Benchmark for LaPt3Si (P4mm)

Band gap: calculated: r2SCAN 0.00 eV | lab: 0 eV (a metal, no gap)
Superconducting temperature: calculated: anisotropic Eliashberg theory in r²SCAN 1.7 K; isotropic Eliashberg theory in PBEsol 1 K; isotropic Eliashberg theory in r²SCAN 1.6 K; anisotropic Eliashberg theory in PBEsol 1 K | lab: 0.6 K
Resistivity at 300 K: calculated: the Boltzmann equation for a metal (on r²SCAN's electron-phonon coupling, with PBEsol's spin-orbit correction) 36.3 μΩ cm | lab: 57.3 μΩ cm (polycrystal, 295 K)